revPBE+D3(BJ) predicts that Ga4 In1 P5 (I4̄m2) (on the lattice of InGa4As5) has a calculated smallest direct gap of 0.664 eV.
HSE06 gives GeSi5 (P3m1) a calculated smallest direct gap of 2.190 eV.
PBE predicts that Ge1 O8 Si3 (Cmmm) (+1.5% biaxial strain in the (010) plane) has a calculated smallest direct gap of 3.225 eV.
PBE0@PBE gives Hf1 Pt1 Si1 (F4̄3m) a calculated smallest direct gap of 3.334 eV.
PBE0+D3(BJ)-ATM predicts that Ba1 Ca2 O12 Sr1 Ti4 (I4/mmm) (+3% biaxial strain in the (001) plane) has a calculated smallest direct gap of 3.972 eV.
PBEsol gives B1 C2 N1 (Pmm2) a calculated smallest direct gap of 1.763 eV.
PBE0@PBE predicts that K2 Nb1 O6 Ta1 (P4/mmm) has a calculated smallest direct gap of 4.277 eV.
PBE0@PBE predicts that Ca1 F4 Pb1 (R3̄m) has a calculated smallest direct gap of 7.051 eV.
GW (G₀W₀@PBEsol) gives O2 Ti1 (P4₂/nmc) (at 8 GPa) a calculated smallest direct gap of 3.940 eV. As measured, O2 Ti1 (anatase, I41/amd) at ambient pressure has a smallest direct gap of 3.5 eV.
SCAN gives La1 Na1 O6 Sn2 (I4̄2m) a calculated smallest direct gap of 2.639 eV.
HSE06 predicts that a freestanding sheet of Bi1 Sb3 Se6 has a calculated smallest direct gap of 1.857 eV.
PBE predicts that Hf1 Se8 Zr3 (C2/c) has a calculated smallest direct gap of 0.723 eV.
PBE0@PBE gives a sheet of Sb2S3 a calculated smallest direct gap of 2.019 eV.
GW (G₀W₀@PBE) gives S5 Se3 W4 (Cm) (Cm order with 55% unlike pairs) a calculated smallest direct gap of 1.519 eV.
rVV10 gives O6 Pb1 Sn1 Sr1 Zr1 (F4̄3m) a calculated smallest direct gap of 3.074 eV.
rev-vdW-DF2 gives S2 Se1 Sn3 (C2/m) a calculated smallest direct gap of 0.199 eV.
HSE06@PBE gives Cd3 Hg1 S3 Se1 (P3m1) a calculated smallest direct gap of 0.901 eV.
PBE predicts that HfZr3O8 (P-4m2) has a calculated smallest direct gap of 4.128 eV.
HSE06@PBE predicts that In1 K1 Se2 (I4̄2d) (-1% biaxial strain in the (001) plane) has a calculated smallest direct gap of 2.196 eV. In experiments on In1 K1 Se2 (C2/c), the band gap is 2.71 eV (film, UV/visible spectroscopy).
HSE06 predicts that Ga1 In1 N2 (Pna2₁) has a calculated smallest direct gap of 1.753 eV. As measured, In0.5Ga0.5N (alloy, wurtzite, P63mc) has a band gap of 1.75 eV (film, 295 K, optical absorption).
PW91 gives HfWO5 (Pm) a calculated smallest direct gap of 0.583 eV.
LDA predicts that Sb2Se2Te (R-3m) (remark: doubtful: the gap is so narrow that the bands may be crossed or inverted) has a calculated smallest direct gap of 0.108 eV.
HSE06@PBE predicts that Ge1 P1 Se3 (P2₁/c) has a calculated smallest direct gap of 2.252 eV.
HSE06@PBE gives Ag1 As1 O2 (C2) a calculated smallest direct gap of 3.854 eV.
GW (G₀W₀@PBEsol) gives cubic perovskite CaSnO₃ (Pm3̄m) (at 2.5 GPa) a calculated smallest direct gap of 4.742 eV.
MS2 predicts that Al1 Cu2 In1 O4 (P3̄m1) has a calculated smallest direct gap of 1.575 eV.
PBE0 predicts that Al2AsSb (P3m1) has a calculated smallest direct gap of 1.456 eV.
HSE06@PBE gives Mg1 O2 Zn1 (P3m1) (-3% biaxial strain in the (0001) plane) a calculated smallest direct gap of 3.601 eV. Measurements on Mg1 O2 Zn1 (alloy, P63mc) find a band gap of 4.5 eV (film).
TPSS predicts that C2 Li4 N3 P1 (Amm2) (+2.4% uniaxial strain along [001]) has a calculated smallest direct gap of 2.649 eV.
HSE06 gives Al1 Cu1 O6 Ti2 (R3) (-2.25% biaxial strain in the (0001) plane, other dimensions held) a calculated smallest direct gap of 2.221 eV.
PBE0@PBE gives MgO (Fm-3m) (at 1.5 GPa) a calculated smallest direct gap of 7.405 eV. As measured, MgO (rock salt, Fm-3m) at ambient pressure has a band gap of 7.7 eV.
PBE0@PBE predicts that Na3 S1 Se5 Y3 (Cm) (at 4 GPa) has a calculated smallest direct gap of 3.952 eV.